- quaternary Heusler VFeCoSi: r2SCAN maximum atomic magnetic moment μ_max 1.26 Bohr magnetons, magnetisation μ_0M 0.52 T, magnitude of the spin polarisation P at the Fermi energy 89 %, lowest energy among non-FM spin configurations, referenced to FM 64 meV per magnetic atom [measured: VFeCoSi (alloy, Fm-3m): saturation moment per atom 0.525 μB (film, 10 K, saturation magnetisation)]
- TaFe3B2 [P6/mmm], non-spin-polarized: PBE formation energy from the elements -0.4 eV/atom
- ScUS3 [Cmcm]: r2SCAN average volume per atom 21 A^3/atom
- CuFeVO5 [P-1]: r2SCAN maximum atomic magnetic moment μ_max 3.78 Bohr magnetons, magnetisation μ_0M 0.00 T, lowest energy among non-FM spin configurations, referenced to FM -195 meV per magnetic atom
- Cr5O12 [R32]: r2SCAN+U density ρ 2.98 g/cm3, energy relative to the most stable decomposition products 59 meV/atom
- NaBaIrH6 [F-43m]: r2SCAN density ρ 5.04 g/cm3, energy relative to the most stable decomposition products -28 meV/atom, atomisation energy per atom 3.32 eV/atom
- Pd3Se2S4 [C2/c]: r2SCAN average volume per atom 23 A^3/atom
- Li2CaTiO4 [I-42m]: r2SCAN+U average volume per atom 11 A^3/atom
- orthorhombic Cr2Mo3O12 [Pbcn]: r2SCAN+U formation energy from the elements -2.1 eV/atom
- Sc3SBr7 [P3m1]: HSE06 theoretical bandgap energy 3.6 eV
- TlCuCl2F [Cmme]: r2SCAN+rVV10 average volume per atom 20 A^3/atom
- Zr4VOs5 [P4/m]: PBE density ρ 13.43 g/cm3, energy relative to the most stable decomposition products 74 meV/atom, atomisation energy per atom 7.64 eV/atom, electronic DOS g(E_F) 0.42 per eV per atom
- MnCrTcO6 [P42nm]: r2SCAN+U net spin moment 0.0 μB/atom
- CeNiP [P63/mmc]: r2SCAN maximum atomic magnetic moment μ_max 0.88 Bohr magnetons, magnetisation μ_0M 0.22 T, magnitude of the spin polarisation P at the Fermi energy 65 %
- InVF6 [Imma]: r2SCAN+U formation energy from the elements -3.0 eV/atom
- Cs2CoTlH6 [Fm-3m]: r2SCAN average volume per atom 16 A^3/atom
- BaCrTeO6 [Cc], double counting: following, kelvin: 600: PBEsol+DMFT at 600 K, paramagnetic E_g (DMFT, paramagnetic) 0.3 eV, maximum single-axis long-lived local moment of the paramagnetic phase from DMFT 2.0 Bohr magnetons, max. local √⟨m_z²⟩ (DMFT) 2.33 Bohr magnetons
- Eu2NH2 [P-3m1]: r2SCAN+U ΔE(2+ → 3+) -0.72 eV per ion, divalent-to-trivalent volume collapse 19.1 %
- LiCaNi4 [F-43m]: r2SCAN density ρ 5.76 g/cm3, energy relative to the most stable decomposition products 5 meV/atom, atomisation energy per atom 3.79 eV/atom, electronic DOS g(E_F) 0.56 per eV per atom
- cristobalite-like boron arsenate: PBE density ρ 3.46 g/cm3, energy relative to the most stable decomposition products -65 meV/atom, atomisation energy per atom 5.29 eV/atom [measured: density 3.64 g/cm³ (tetragonal, 298 K)]
- UFeNiSi2 [P4/nmm]: r2SCAN density ρ 9.23 g/cm3, atomisation energy per atom 5.38 eV/atom, electronic DOS g(E_F) 0.653 per eV per atom
- La3Cr2N6 [I4/mmm], non-spin-polarized: r2SCAN density ρ 6.82 g/cm3, atomisation energy per atom 5.47 eV/atom, electronic DOS g(E_F) 0.62 per eV per atom
- NaPbIrF6 [P312]: r2SCAN net spin moment 0.0 μB/atom
- KV5Se8 [C2/m]: PBEsol net spin moment 0.0 μB/atom